Calculated properties

In experiments on CrS (P63/mmc), the volume is 14.81 Å³/atom (diffraction). At the OFR2 level, monoclinic CrS shows a volume of 15.1 Å3/atom.
Experiment gives La (P63/mmc) a volume of 37.42 Å³/atom (diffraction). At the HSE06 level, dhcp La in No. 194 shows a volume of 38.6 Å3/atom.
Measurements on Ni3Ti (P63/mmc) find a volume of 11.67 Å³/atom (diffraction). At the OFR2 level, D024 Ni3Ti shows a volume of 11.3 Å3/atom.
According to vdW-DF2, AlNTi2 MAX phase has a volume of 13.8 Å3/atom.
In experiments on Bi2Ge3O9 (P63/m), the volume is 14.86 Å³/atom (diffraction). At the optB88-vdW level, Bi2Ge3O9 in No. 176 shows a volume of 15.2 Å3/atom.
Measurements on CdP4 (P21/c) find a volume of 20.67 Å³/atom (diffraction). At the PBE level, CdP4 in P21/c shows a volume of 21.1 Å3/atom.
Experimentally, PbBrF (P4/nmm) has a volume of 22.10 Å³/atom (diffraction). At the SCAN level, PbBrF in P4/nmm shows a volume of 22.3 Å3/atom.
Experimentally, N4Si3 (P63/m) has a volume of 10.42 Å³/atom (diffraction). At the BLYP level, spinel N4Si3 shows a volume of 8.6 Å3/atom.
According to BLYP, inverse spinel CoGa2O4 in No. 74 has a volume of 10.9 Å3/atom.
Measurements on MnIrSn (F-43m) find a volume of 19.69 Å³/atom (diffraction). At the PBEsol level, intermetallic MnIrSn in No. 216 shows a volume of 18.5 Å3/atom.
As measured, Ba2ClCsS4Sn (P21/c) has a volume of 30.44 Å³/atom (153 K, diffraction). At the LAK level, Ba2ClCsS4Sn in No. 14 shows a volume of 32.2 Å3/atom.
When CuFeSe2 (P-42c) is measured, the volume is 21.12 Å³/atom (diffraction). At the PBE level, CuFeSe2 (copper iron selenide) in No. 111 shows a volume of 21.4 Å3/atom.